1. lithium manganese antimonide LiMn<sub>2</sub>Sb<sub>2</sub> [P-3m1]: DFT-r2SCAN formation enthalpy -0.27 eV atom⁻¹
2. Co9S8 [Fm-3m]: DFT-PBE density 5.57 g/cm³, signed distance to the hull of all other phases (positive above) -85 meV atom⁻¹, cohesive energy of the solid 4.58 eV atom⁻¹, DOS at the Fermi level 0.31 per eV per atom; vs expt.: density = 5.321 g/cm³ (pycnometry), cohesive energy = 4.23 eV per atom
3. Hf<sub>14</sub>Bi intermetallic [R-3]: a learned potential, quasi-harmonic to first order, on a structure that the potential relaxed and DFT didn't axial thermal expansivity (1/c)(dc/dT) at 300 K from an ML potential 6.2 ppm/°C
4. K2FeVO4 [I-4]: r2SCAN+U density 3.29 g/cm³, signed distance to the hull of all other phases (positive above) 134 meV atom⁻¹
5. zinc beryllium selenide Zn<sub>2</sub>Be<sub>3</sub>Se<sub>5</sub> [C2]: r2SCANh computed electronic band gap 3.71 eV
6. Ni4TiGeO8 [F-43m]: PBEsol+DMFT at 600 K, paramagnetic largest DMFT instantaneous on-site magnetic moment (z component) 1.91 μ_B, largest dynamically screened local magnetic moment along a single axis in the paramagnetic phase (DMFT) 1.9 μ_B, PM-phase electronic gap within DMFT 4.0 eV
7. NdMn<sub>6</sub>Sn<sub>6</sub> intermetallic [Immm]: DFT-r2SCAN density 7.51 g/cm³, signed distance to the hull of all other phases (positive above) 11 meV atom⁻¹, DOS at the Fermi level 0.56 per eV per atom
8. lithium cobalt oxide Li<sub>4</sub>CoO<sub>4</sub> [P-1]: DFT-r2SCAN volume 9.7 Å³ per atom
9. ScCrO<sub>2</sub>F<sub>2</sub> [I4<sub>1</sub>md]: DFT-r2SCAN density 4.07 g/cm³, signed distance to the hull of all other phases (positive above) 139 meV atom⁻¹, cohesive energy of the solid 5.81 eV atom⁻¹
10. cesium rhenium iodide Cs<sub>2</sub>ReI<sub>6</sub> [Fm-3m]: r2SCAN+rVV10 density 5.44 g/cm³, signed distance to the hull of all other phases (positive above) -49 meV atom⁻¹, cohesive energy of the solid 2.93 eV atom⁻¹
11. cadmium palladium chloride CdPdCl<sub>4</sub> [P-42<sub>1</sub>m]: r2SCAN+rVV10 magnetic moment per atom 0.00 Bohr magnetons per atom
12. Li2Ga2O(BO3)2 [C2]: DFT-HSE06 computed electronic band gap 5.84 eV
13. titanium arsenide Ti<sub>4</sub>As<sub>3</sub> [I-43d]: PBEsol+DMFT at 600 K with a fixed double counting spectral weight on magnetic ions normalised to the total at the poorer edge of the DMFT energy gap, assigned 0 if there is no gap or a broad band sets it 0.0 %
14. K2WO3S [C2/m]: DFT-HSE06 computed minimum vertical gap between the valence and conduction bands 4.74 eV, computed SOC-corrected band gap 4.69 eV, density 3.81 g/cm³, signed distance to the hull of all other phases (positive above) -7 meV atom⁻¹
15. Ni<sub>3</sub>As<sub>5</sub>Te [Pmn2<sub>1</sub>]: DFT-r2SCAN formation enthalpy -0.24 eV atom⁻¹
16. KLiNd<sub>2</sub>Mo<sub>4</sub>O<sub>16</sub> [C2/c]: r2SCAN+rVV10 bulk modulus B 57 GPa
17. CsCl-type LaAg [Pm-3m]: DFT-r2SCAN bulk modulus B 55 GPa; vs expt.: bulk modulus = 48.9 GPa (270 K, from measured elastic constants)
18. L21 Ni<sub>2</sub>VGa: DFT-r2SCAN computed electronic band gap 0.00 eV
19. Pr2Lu3Au4 [P63/mcm]: DFT-r2SCAN bulk modulus B 63 GPa
20. lutetium oxyhydroxide (LuO(OH)) [R-3m]: r2SCANh volume 11.1 Å³ per atom
21. NaLuSi<sub>2</sub>O<sub>6</sub> [C2/c]: DFT-r2SCAN density 4.77 g/cm³, signed distance to the hull of all other phases (positive above) -3 meV atom⁻¹, cohesive energy of the solid 6.33 eV atom⁻¹
22. mercury tin selenide Hg<sub>2</sub>SnSe<sub>4</sub> [Pmn2<sub>1</sub>]: DFT-HSE06 computed minimum vertical gap between the valence and conduction bands 1.08 eV
23. Pt3P4S4 [R3]: DFT-HSE06 formation enthalpy -0.40 eV atom⁻¹
24. potassium manganese oxide K<sub>2</sub>MnO<sub>2</sub> [Ibam]: DFT-PBE volume 17.5 Å³ per atom